formula	space group	system	method	remark	result	expt.
monoclinic Mn₂HfTa₃Sb₂	Pm	-	DFT (PBE)	-	electronic density of states near the Fermi level (within about 0.4 eV) 0.688 states/eV per atom; spin polarization near the Fermi level 4.38 %; maximum site-projected spin moment 1.960 Bohr magnetons; mixing energy relative to Ta₃Mn₃Sb₂ and Ta₃Hf₃Sb₂ in the Pmm2 structure -46.04 meV atom⁻¹	-
InBi₂SbTe₆	-	2D form	DFT (PBEsol)	-	cell parameter a 4.283 Å; b 7.441 Å; thickness t measured between outermost atomic centres 7.362 Å	-
FePd	P63/mmc	-	PET-OMat-S (machine-learned potential)	-	volume 13.9 A^3/atom	-
rhombohedral ZnSiSb₂	R3m	Sn dopant on a Si site, 1/13 substitution	AM05	doubtful: it includes the strain energy of another functional's geometry	substitution energy -0.52 eV	-
PtCuAl4	I422	(100) surface, 12.3 Å film	DFT (PBE)	-	specific surface energy 1.34 J/m^2	-
trigonal Pt₂SnSe₆	P3̄m1	Cl dopant on a Se site (site 1 of 3), 1/24 substitution	PBE+D3(BJ)	doubtful: it relaxed to a cell whose proportions differ from the given one's by over 8%	electronic density of states near the Fermi level (within about 0.4 eV) 0.266 states/eV per atom	-
Nb3Au	Pm-3n	Cu substituting for Au, 1 in 8	DFT (PBE)	-	cell parameter a 5.218 Å; mean distance between the dopant and its 12 nearest neighbours 2.857 Å; per-atom volume change ΔV/V_0 -0.762 %	-
tetragonal Al₃PAs₂	I4̄m2	(100) slab, 4.0 Å slab	RPBE	-	valence band maximum below the vacuum level 5.44 eV	-
m-zirconia	-	(010) slab, 5.2 Å slab	DFT (PBE)	-	calculated direct band gap 2.147 eV	bulk ZrO2 (monoclinic, P21/c): smallest direct gap 5.3 eV (electron energy loss spectroscopy)
orthorhombic CaSrH₄	Pmc2₁	(010) slab, 20.8 Å slab	PET-MAD-S 1.6 (machine-learned potential)	-	specific surface energy 0.66 J/m^2	-
WSeTe	-	neutral vacant Te site in a sheet, supercell of 36 atoms	DFT (r2SCAN)	-	calculated largest energy gap near the Fermi level 1.186 eV; calculated occupied-unoccupied gap 1.186 eV	-
cubic cobalt (Co)	Fm3̄m	(311) slab, 13.8 Å slab	MEAM (force field)	-	specific surface energy 2.29 J/m^2	Co (Fm-3m): mean surface energy 1.95 J/m² (solid-vapour, near melting point)
cubic NbZrSrBaO₆	F4̄3m	neutral Zr-on-Sr antisite, 40-site supercell, all Δμ = 0 relative to the elemental phases	DFT (PBEsol)	-	defect formation enthalpy ΔH_f 5.65 eV	-
rhombohedral Si₄GeSn₃	R3m	neutral Sn-on-Si antisite (site 4 of 4), 32-site supercell, all Δμ = 0 relative to the elemental phases	DFT (PBE)	-	defect formation enthalpy ΔH_f 0.12 eV	-
tetragonal NbTa₃C₄	P4/mmm	(110) slab, 11.2 Å slab	PET-MAD-S 1.6 (machine-learned potential)	-	specific surface energy 1.47 J/m^2	-
orthorhombic SnHfSe₄	Imma	-	DFT (PBE)	-	crystallographic density D_x 6.179 g/cm3; mean distance to the closest neighbouring atom 2.706 Å; cell parameter a 7.556 Å; b 7.817 Å; c 11.16 Å; mean Hf–neighbor distance (6 nearest neighbors) 2.696 Å	-